| crystal | space group | system | functional | remark | atomic volume [Å³/atom] | experiment |
|---|---|---|---|---|---|---|
| MgCr2O4 | Fd-3m | -0.8% uniaxial strain along [111] | PET-OMat-S (machine-learned potential) | not the ground state | 11 | unstrained MgCr2O4 (Fd-3m): volume 10.33 Å³/atom (diffraction) |
| CdSnSb<sub>2</sub> | R3m | ε<sub>biax</sub> = -3% in the (0001) plane | SevenNet-l3i5 (machine-learned potential) | - | 35 | - |
| LaPb<sub>2</sub>TaO<sub>6</sub> | C2/m | ε<sub>biax</sub> = +3% in the (001) plane | DFT-PBEsol | - | 15 | - |
| K<sub>2</sub>ClF | P4/mmm | - | DFT-PBE | - | 27 | - |
| SrBi2SnO6 | R32 | - | MACE-MPA-0 (machine-learned potential) | - | 18 | - |
| Mn<sub>3</sub>GaN | Pm-3m | - | DFT (LDA) | - | 10 | volume 11.85 Å³/atom (diffraction) |
| Nb2AsP | Pc | +1.5% uniaxial strain along [001] | DFT-PBEsol | - | 16 | - |
| In<sub>5</sub>GaP<sub>6</sub> | P-4m2 | +1% [001] uniaxial strain | PET-OMat-S+D3(BJ) (machine-learned potential) | - | 25 | - |
| Mg<sub>3</sub>NiGa<sub>9</sub>Si<sub>5</sub> | P-62m | - | DFT-PBE | - | 17 | - |
| cubic perovskite KNiF<sub>3</sub> | - | ε<sub>biax</sub> = +1.5% in the (001) plane | DFT-r2SCAN | not the ground state | 13 | - |
| SnSi<sub>3</sub>C<sub>2</sub>Ge<sub>2</sub> | Pmm2 | ε<sub>biax</sub> = +3% in the (001) plane | SCAN | - | 17 | - |
| PdNi<sub>3</sub> | Cmmm | +0.5% [001] uniaxial strain | MACE-MPA-0 (machine-learned potential) | - | 12 | - |
| Tl<sub>5</sub>Bi<sub>3</sub> | I4/mcm | -0.75% [100] uniaxial strain | DFT (LDA) | - | 29 | - |
| Hf<sub>2</sub>Mo<sub>2</sub>C<sub>3</sub> | R3m | - | PET-MAD-S 1.6 (machine-learned potential) | - | 13 | - |
| In<sub>2</sub>Ga<sub>3</sub>AlN<sub>6</sub> | Cm | ε<sub>biax</sub> = -1.5% in the (100) plane | MACE-MPA-0 (machine-learned potential) | - | 13 | - |
| In<sub>2</sub>O<sub>2</sub>Te | I4/mmm | - | DFT-r2SCAN | - | 18 | - |